First-principles data

tungstenite (WS$_2$) [P6$_3$/mmc], -1% uniaxial strain along [1-100] by rev-vdW-DF2 => theoretical minimum direct band gap 1.849 eV; vs measured: unstrained WS2 (P63/mmc): smallest direct gap = 2.0 eV (300 K, A exciton transition energy, exciton binding not added)
rhombohedral Sc$_2$InAlN$_4$ [R$\bar{3}$m], -0.75% biaxial strain in the (0001) plane by HSE => theoretical minimum direct band gap 3.290 eV
rhombohedral SrThBr$_6$ [R$\bar{3}$], -1% biaxial strain in the (0001) plane by B1WC => theoretical minimum direct band gap 5.486 eV
rhombohedral SrB$_2$PtO$_6$ [R$\bar{3}$], +1% biaxial strain in the (11-20) plane by r²SCAN+SOC => theoretical minimum direct band gap 2.775 eV
rhombohedral CaBi$_2$HfO$_6$ [R3], -2.4% biaxial strain in the (0001) plane by HSE => theoretical minimum direct band gap 4.380 eV, strain-induced change in total energy 11.11 meV per atom, mean in-plane stress (negative in compression) -5.069 GPa
orthorhombic KTe [Pbam] by HSE => theoretical minimum direct band gap 1.579 eV
tetragonal Cd$_2$SiTe$_4$ [I$\bar{4}$2m] by r²SCAN+D3(BJ)-ATM => theoretical minimum direct band gap 2.035 eV
monoclinic InAlSTe [Pm], -0.5% biaxial strain in the (001) plane by LDA => theoretical minimum direct band gap 1.303 eV
cubic Li$_2$O [Fm$\bar{3}$m], -0.5% uniaxial strain along [001] by HSE => theoretical minimum direct band gap 7.080 eV
monoclinic HfO2 [P21/c] by HSE => theoretical minimum direct band gap 5.740 eV; vs measured: smallest direct gap = 5.61 eV (monoclinic, powder, 300 K, diffuse reflectance)
monoclinic Na$_2$ScSbS$_4$ [P2/m], on the lattice of Na2ScSbSe4 by HSE => theoretical minimum direct band gap 2.160 eV
monoclinic Cd$_2$C$_3$ [C2/m] by HSE => theoretical minimum direct band gap 0.915 eV
tetragonal Mg$_3$Zn$_2$Se$_5$ [I$\bar{4}$m2], +3% uniaxial strain along [110], other dimensions held by LDA+U => theoretical minimum direct band gap 1.985 eV
monoclinic ZrTiS$_4$ [P2/m] by r²SCAN+D3(BJ) => theoretical minimum direct band gap 0.720 eV
monoclinic SiGeO$_4$ [Cc], +1.6% biaxial strain in the (001) plane by r²SCAN0 => theoretical minimum direct band gap 7.796 eV
In2GaAsP2 [Imm2] by r²SCAN0 => theoretical minimum direct band gap 2.152 eV
elpasolite Cs2KInF6 [Fm-3m] by DD-RSH-CAM => theoretical minimum direct band gap 11.71 eV
SnGeO2 [P4/nmm], +2% uniaxial strain along [100] by HISS => theoretical minimum direct band gap 2.979 eV
trigonal Rh$_3$P$_3$I$_5$F [P31m] by HSE06+D3(BJ) => theoretical minimum direct band gap 0.779 eV, harmonic mean of the directional hole effective masses 0.457 mₑ
CsHO [Cmc21] by DD-r²SCANH => theoretical minimum direct band gap 7.494 eV
tetragonal CdHgTe$_2$ [P$\bar{4}$m2], at 8 GPa by AM05 => theoretical minimum direct band gap 0.466 eV
tetragonal K3RbS2 [P-4m2, #115], at the lattice parameters of CsK3S2 by GGA-PBEsol => theoretical minimum direct band gap 2.160 eV
tetragonal GeSi$_5$C$_6$ [P$\bar{4}$m2], on the lattice of SnSi5C6 by GFN1-xTB (tight binding) => theoretical minimum direct band gap 2.178 eV
AgAuS2 [C2/m], +2% uniaxial strain along [100] by HSE06+D3(BJ) (remark: doubtful) => theoretical minimum direct band gap 1.746 eV